Computed values

Task: estimate the r²SCAN result for Ca2BiVO6 [Cmc2_1].
Answer: bulk elastic modulus 69 GPa

Task: estimate the r²SCAN result for YRh2Si2 [I4/mmm].
Answer: bulk elastic modulus 165 GPa

Q: What does r2SCAN+rVV10 give for sulvanite-type copper tantalum selenide [P-43m]?
A: The bulk elastic modulus is 41 GPa.

Task: estimate the r²SCAN result for MgWN2 [P6_3/mmc].
Answer: bulk elastic modulus 279 GPa

Q: What does r2SCAN+U give for CoReO4 [Cmmm]?
A: The bulk elastic modulus is 180 GPa.

Q: What does r²SCAN give for ScHfCu2 [Fm-3m]?
A: The bulk elastic modulus is 118 GPa.

Task: estimate the r²SCAN result for Ti3Sn [Pm-3n] (no spin).
Answer: bulk elastic modulus 123 GPa

Task: estimate the r²SCAN result for Ba2SiP4 [I-42d].
Answer: bulk elastic modulus 53 GPa

Task: estimate the PBE result for SrGd2Mg2 [I4/mmm].
Answer: bulk elastic modulus 28 GPa

Q: What does r²SCAN give for Co6Ga5Ge2 [R-3m]?
A: The bulk elastic modulus is 175 GPa.

Task: estimate the r2SCAN+rVV10 result for KInP [C2/m].
Answer: bulk elastic modulus 34 GPa

Task: estimate the r²SCAN result for Y2NiRh [Fm-3m].
Answer: bulk elastic modulus 103 GPa

Task: estimate the r2SCAN+rVV10 result for Ba2Ge [Pnma].
Answer: bulk elastic modulus 25 GPa

Task: estimate the r2SCAN+rVV10 result for SrSnN2 [R-3m].
Answer: bulk elastic modulus 146 GPa

Task: estimate the r²SCAN result for Fe3Ni [Fm-3m].
Answer: bulk elastic modulus 186 GPa

Q: What does r2SCAN+rVV10 give for lithium carbonate [C2]?
A: The bulk elastic modulus is 63 GPa.
As measured, Li2CO3 (C2/c) has a bulk modulus of 31.5 GPa (powder, high-pressure neutron diffraction).

Q: What does r²SCAN give for Ti2In3 [P4/m]?
A: The bulk elastic modulus is 97 GPa.

Q: What does r2SCAN+U give for AlU3O6(OH)6 [R-3]?
A: The bulk elastic modulus is 54 GPa.

Task: estimate the r²SCAN result for UMo2B6 [Immm].
Answer: bulk elastic modulus 247 GPa

Q: What does r²SCAN give for TiTa2C3 [P63/mmc]?
A: The bulk elastic modulus is 300 GPa.

Q: What does PBE give for zircon-type ErCrO4?
A: The bulk elastic modulus is 132 GPa.

Task: estimate the r²SCAN result for lanthanum sulfide chloride [P2_1/c].
Answer: bulk elastic modulus 51 GPa

Task: estimate the r2SCAN+rVV10 result for Rb2NaAu3Bi2 [C2/m].
Answer: bulk elastic modulus 24 GPa

Q: What does r2SCAN+rVV10 give for NaSnN [P6_3mc]?
A: The bulk elastic modulus is 60 GPa.